Simulation summary

compound  space group  case  method  result  observed
Ti₂MnNiO₆  R3, no. 146  -  r2SCAN+U  density 4.84 g/cm³; energy above competing phases 30 meV/atom  -
Cu₂GeO₄  I4₁/a, no. 88  -  HSE06+D3  energy of formation -1.01 eV/atom  -
Cu₅Zr₃  Cmcm, no. 63  spin polarization neglected  r2SCAN  energy of formation -0.12 eV/atom  -
Fe4VSe5  C2221  -  r2SCAN+rVV10  largest atomic moment 3.29 μB; magnetisation 0.00 T; lead of parallel spins over the best other order -146 meV per magnetic atom  -
Mn₃O₂Te  Ibam, no. 72  -  r2SCAN  density 5.31 g/cm³; cohesive energy 4.30 eV/atom  -
Sc2Be2C2S  R-3m  -  r2SCAN  volume 11.5 Å³/atom  -
FeSe  P2/c, no. 13  -  r2SCAN+rVV10  volume 21.4 Å³/atom  FeSe (P4/nmm): volume = 19.66 Å³/atom (295 K, diffraction)
Fe₈CaAs₂₄  Pm3̄, no. 200  -  r2SCAN  shear modulus 79 GPa; Young's modulus 191 GPa  -
In₁₁Cs₈I  R3̄c, no. 167  -  r2SCAN+rVV10  bulk modulus 13 GPa  -
Sr4Tc5O15  R-3m  -  r2SCAN  bulk modulus 197 GPa  -
SiSe  P1  -  r2SCAN+rVV10  energy of formation -0.23 eV/atom  -
ordered Ta₀.₂₅Nb₀.₇₅N  P6̄m2, no. 187  -  a learned potential, quasi-harmonic to first order, on a structure that the potential relaxed and DFT didn't  thermal expansion along c at 300 K by a learned potential 3.7 10⁻⁶/K  -